NiPtZr2 (space group Pmn21, No. 31) was studied in SevenNet-l3i5 (machine-learned potential), where its elastic Debye temperature equals 201.1 K.

Within r2SCAN, the (100) surface plane of ordered ZrIn0.5Al0.5 (space group I-4m2, No. 119) (film 4.1 angstroms in thickness) is found to have a surface energy of 1.61 J/m².

The (0001) surface plane of Au7In6Sb2 (space group P-3m1, No. 164) (film 18.7 angstroms in thickness) was studied in HSE06 (remark: doubtful: it includes the strain energy of another functional's geometry), where its surface energy equals 0.32 J/m².

The (100) surface plane of Ag2GeHgSe4 (space group I-42m, No. 121) (film 5.9 angstroms in thickness) was studied in PBEsol, where its ionization potential equals 5.65 eV.

Mo2S8SnW (space group Pm, No. 6) was studied in PBEsol+DMFT, where its largest lasting moment of a d shell in the paramagnet equals 0.153 μB, its largest instantaneous moment of a d shell equals 1.763 μB and its mass enhancement of the quasiparticles equals 1.097.

The (100) surface of YNi2Al2 (space group I4/mmm) (3.9 Å film) was studied in r2SCAN+rVV10, where its surface energy equals 1.88 J/m².

Pd2ScZn3 (space group P6/mmm, No. 191) was studied in HSEsol, where its density of states within about 0.4 eV of the Fermi level equals 0.448 states/eV per atom, its shear modulus (Hill average) equals 48.00 GPa, its Young's modulus (Hill average) equals 128.0 GPa, its elastic constant C11 equals 180.2 GPa, its elastic constant C12 equals 96.37 GPa and its elastic constant C13 equals 88.57 GPa.

Within r2SCAN+D3(BJ)+SOC, the (100) surface of PtCu3 (space group I4/mmm) (7.4 Å film) is found to have a density of states within about 0.2 eV of the Fermi level of 0.350 states/eV per atom.

A (100) film of Sc4SiPS2 (about 10 Å thick) was studied in r2SCAN (remark: doubtful), where its density of states within about 0.2 eV of the Fermi level equals 0.257 states/eV per atom.

When bulk Nb3Rh (Pm-3n) is measured, the band gap is 0 eV (a metal, no gap). Within HSE06, the (110) surface plane of Nb3Rh (space group Fm-3m, No. 225) (film 6.8 angstroms in thickness) is found to have a calculated band gap of 0.00 eV.

Within SevenNet-l3i5 (machine-learned potential), BC3Cr8 (space group P422, No. 89) is found to have a transverse speed of sound in a polycrystal of 4.412 km/s and an elastic Debye temperature of 702.3 K.

Within HSE12, Co_Ni in Ni2Ti2Zn3 (space group R-3m, No. 166) (1/8 substitution) is found to have a density of states within about 0.4 eV of the Fermi level of 0.321 states/eV per atom.

Within LDA, the (101) surface of Ti4GeSi (space group P4/mcc) (7.7 Å film) (remark: doubtful: it includes the strain energy of another functional's geometry) is found to have a surface energy of 2.33 J/m².

Ta_Hf in Cr3Hf2Mn (space group R-3m, No. 166) (1/8 substitution) was studied in LAK, where its density of states within about 0.4 eV of the Fermi level equals 0.696 states/eV per atom.

Within HSE06, the (001) surface plane of Mo8TaW2 (space group C2/m, No. 12) (film 5.9 angstroms in thickness) (remark: doubtful: it includes the strain energy of another functional's geometry) is found to have a surface energy of 3.78 J/m².

GaNbZn (space group P4/nmm, No. 129) was studied in HISS, where its calculated band gap equals 0.00 eV.